{"formula": "Au3InSnBi", "sg": "No. 146", "case": "neutral In on the Bi site (In(Bi)), 24-atom host supercell, chemical potentials taken from the elemental phases", "xc": "r²SCAN", "E_form [eV]": -0.4}
{"formula": "Mg4HfAg5", "sg": "No. 123", "xc": "SevenNet-l3i5 (machine-learned potential)", "remark": "without LO-TO splitting", "top zone-centre optical mode [cm⁻¹]": 223}
{"formula": "TiNb2", "sg": "No. 139", "case": "(1 0 0) facet, 11.4 Å thin film", "xc": "r²SCAN+SOC", "calculated band gap [eV]": 0.0}
{"formula": "Pt4Pd3Ni", "sg": "No. 12", "case": "neutral Pd on the Pt site (Pd(Pt)) (next to 1 Ni, 7 Pd and 4 Pt), 32 atoms per supercell", "xc": "GGA-PBEsol", "DOS within ~0.4 eV of E_F [states/eV per atom]": 1.536, "electron spin polarization in an energy window around E_F [%]": -16.43, "total spin moment m_s of the cell [μB]": 6.915, "max. atomic spin moment m_s [μB]": 0.774}
{"formula": "FePt4Zn", "sg": "No. 123", "case": "(1 1 0) facet, 5.8 Å thin film", "xc": "r²SCAN", "remark": "doubtful: it includes the strain energy of another functional's geometry", "γ_surf [J/m²]": 2.1}
{"formula": "ordered Ge0.5Si4.5C", "sg": "No. 25", "case": "neutral Si vacancy defect (Vac(Si)) (site 9 of 9), 48-atom host supercell, chemical potentials taken from the elemental phases", "xc": "GGA-PBEsol", "E_form [eV]": 0.9}
{"formula": "CsNa2H3", "sg": "Immm", "case": "(010) surface, 9.5 Å film", "xc": "BLYP+SOC", "IP [eV]": 3.8}
{"formula": "Sc2Ni3Si", "sg": "P63/mmc", "case": "(10-10) surface, 8.6 Å film", "xc": "HSE12", "vacuum work function [eV]": 3.7}
{"formula": "NiWO4", "sg": "No. 14", "xc": "GGA-PBEsol", "max. atomic spin moment m_s [μB]": 1.469, "lab value": "NiWO4 (P2/c): ordered moment = 2.25 μB (for Ni, by neutron diffraction, on a single crystal)"}
{"formula": "LaCoZn", "sg": "No. 189", "xc": "r²SCAN+rVV10", "volume per atom [Å³/atom]": 19}
{"formula": "CdZn4S3Se2", "sg": "No. 119", "xc": "GGA-PBEsol", "m_e* [m₀]": 0.12}
{"formula": "CaAgGe2", "sg": "No. 11", "case": "(0 1 0) facet, 8.5 Å thin film", "xc": "GGA-PBEsol", "vacuum work function [eV]": 4.1}
{"formula": "Ba2Au3Sn4As", "sg": "No. 115", "xc": "HSE03", "DOS within ~0.4 eV of E_F [states/eV per atom]": 0.356}
{"formula": "Cr2Ti3CN4", "sg": "No. 160", "case": "substitutional Sn on the Ti site (Sn(Ti)) (site 3 of 3), 1/12 substitution", "xc": "HISS", "total spin moment m_s of the cell [μB]": 20.9, "max. atomic spin moment m_s [μB]": 2.608}
{"formula": "Bi2Sb2SeTe5", "sg": "C2/m", "case": "neutral Sb vacancy, 40-atom cell", "xc": "LDA", "calculated largest eigenvalue gap in the neighborhood of the Fermi level [eV]": 0.204, "calculated HOMO-LUMO energy gap ΔE_HL [eV]": 0.000}
{"formula": "Ru2B3", "sg": "P63/mmc", "xc": "SG4", "DOS within ~0.4 eV of E_F [states/eV per atom]": 0.210}
{"formula": "Mg4CuZn", "sg": "No. 97", "xc": "optB88-vdW", "remark": "doubtful: it includes the strain energy of another functional's geometry", "formation enthalpy [eV atom⁻¹]": -0.1}
{"formula": "InScO2", "sg": "No. 46", "xc": "HSE", "calculated band gap [eV]": 1.9}
{"formula": "TaCoCuAl", "sg": "P4mm", "case": "Au substituting for Co, 1 in 8", "xc": "WC", "DOS within ~0.4 eV of E_F [states/eV per atom]": 0.651}
{"formula": "ZrTiTe4", "sg": "P2/m", "case": "Sn substituting for Te (next to 1 Ti and 2 Zr), 1 in 16", "xc": "HSE06+D3(BJ)", "remark": "doubtful: it includes the strain energy of another functional's geometry", "substitution energy E_sub [eV]": 2.1}
{"formula": "Hf5Zn", "sg": "No. 65", "case": "(0 1 0) facet, 12.9 Å thin film", "xc": "GGA-PBEsol", "vacuum work function [eV]": 4.1}
{"formula": "ErAu4", "sg": "No. 87", "xc": "PBEsol+U", "DOS within ~0.2 eV of E_F [states/eV per atom]": 0.281, "electron spin polarization in an energy window around E_F [%]": -7.76, "max. atomic spin moment m_s [μB]": 3.021}
{"formula": "PdBiSe", "sg": "No. 198", "xc": "PET-MAD-S 1.6 (machine-learned potential)", "formation enthalpy [eV atom⁻¹]": -0.4}
{"formula": "NiSn4", "sg": "No. 125", "xc": "N12", "calculated band gap [eV]": 0.0}